compound & symmetry & case & theory & result & lab value \\
\hline
(11-20) GaIn2SbAs2 surface & P3m1 & slab thickness = 6.6 Å & DFT (PBE) & electron affinity χ 4.41 eV & - \\
(010) titanium monosilicide surface & Cmmm & slab thickness = 10.3 Å & DFT (PBEsol) & work function 3.74 eV & - \\
xenotime YPO4 & I41/amd & - & DFT (PBE) & Voigt–Reuss–Hill shear modulus 60.82 GPa; polycrystalline Young's modulus (Hill) 158.2 GPa; C11 237.9 GPa; C12 26.67 GPa; C13 90.91 GPa; C33 345.0 GPa & - \\
NiPt2 & - & slab model of the (0001) surface, around 13 Å thick, {111} surface in the parent cubic setting, substitutional Ir on the outermost Pt sites & DFT (PBEsol) & avg. NN distance r_NN 2.540 Å; vertical distance between the top and bottom atoms 10.45 Å; separation between a replacement atom and the closest atom in the rest of the thin film 2.511 Å & - \\
Pb2HfTiO6 & P4mm & - & DFT (PBEsol) & lattice parameter a 5.623 Å; c 4.193 Å & - \\
(110) zinc telluride surface & - & slab thickness = 13.1 Å & r2SCAN meta-GGA & ionisation energy 5.42 eV & ionisation energy 5.76 eV ((110) face) \\
Ga7As3PSb3 & P1 & - & DFT (PBE) & average distance between P and its 4 nearest neighbours 2.421 Å & - \\
Ni & Fm-3m & - & DFT (PBEsol) & volume 10.4 Å³/atom & volume 10.94 Å³/atom (293 K, diffraction) \\